Computed values

As measured, unstrained Sb2Te3 (rhombohedral, R-3m) has a highest zone-centre phonon of 165 cm⁻¹ (Raman spectroscopy). With optB88-vdW, we obtain for Sb2Te3 (space group R-3m) (-2% biaxial strain in the (0001) plane) (remark: without LO-TO splitting) a highest optical phonon frequency at Γ of 164 cm^-1.
Calculations on Ba₂ZrTiO₆ (space group Amm2) with MS2 (remark: doubtful: it includes the strain energy of another functional's geometry) yield a formation enthalpy of -3.4 eV atom⁻¹.